DFT results

Within PET-OMat-S (machine-learned potential), rhombohedral AlBNSb (R3m, rhombohedral) (P = 4 GPa) is found to have a volume of 13.4 Å³ per atom.
monoclinic ordered Cd0.5Zn0.5Se0.75Te0.25 (Cm, monoclinic) (-1.5% (001) biaxial strain) was studied in GGA-PBEsol, where its volume equals 26.0 Å³ per atom.
B2 LaMg was studied in GGA-PBEsol, where its volume equals 29.9 Å³ per atom. In experiments on LaMg (Pm-3m), the volume is 31.05 Å³/atom (diffraction).
orthorhombic Ca2O5Zn3 (Immm, orthorhombic) was studied in GGA-PBEsol, where its volume equals 11.8 Å³ per atom.